Q: What does r2SCAN give for KNa₃B₁₆P₂₀ (P-4m2)?
A: The average volume per atom is 14 Å3/atom.

Task: estimate the r2SCAN result for copper tungsten oxide (Cu₂W₄O₁₃) (Cc).
Answer: average volume per atom 13 Å3/atom

Task: estimate the r2SCAN result for Ca₂Y₄O₄TeF₆ (I4/mmm).
Answer: average volume per atom 15 Å3/atom

As measured, La2Cu2O5 (Pbam) has a volume of 12.52 Å³/atom (296 K, diffraction).
Q: What does r2SCAN+U+rVV10 give for La2Cu2O5 (Cmcm)?
A: The average volume per atom is 13 Å3/atom.

Q: What does r2SCAN+rVV10 give for Zn₂InGaAl₂Sn₂N₈ (Pc)?
A: The average volume per atom is 13 Å3/atom.

Q: What does r2SCAN give for Ba₃AgCdS₃F₃ (Pmm2)?
A: The average volume per atom is 23 Å3/atom.

Experimentally, Ag2MoO4 (Fd-3m) has a volume of 14.45 Å³/atom (298 K, diffraction).
Task: estimate the r2SCAN+rVV10 result for silver molybdenum oxide (Ag₂MoO₄) (Pnma).
Answer: average volume per atom 15 Å3/atom

Task: estimate the r2SCAN result for the Ta-Ru-Sn compound Ta₃Ru₈Sn₅ (Cm).
Answer: average volume per atom 17 Å3/atom

Task: estimate the r2SCAN+rVV10 result for cesium scandium gallium telluride (CsSc₁₂Ga₆Te₁₂) (P-62m).
Answer: average volume per atom 28 Å3/atom

When Y5Ge4 (Pnma) is measured, the volume is 24.04 Å³/atom (298 K, diffraction).
Task: estimate the r2SCAN result for yttrium germanide (Y₅Ge₄) (Cmce).
Answer: average volume per atom 24 Å3/atom

Q: What does r2SCAN give for SnGe₁₉Si₁₂ (I-43m)?
A: The average volume per atom is 22 Å3/atom.

Task: estimate the r2SCAN+U result for nickel tungsten oxide (Ni₆WO₉) (R-3).
Answer: average volume per atom 10 Å3/atom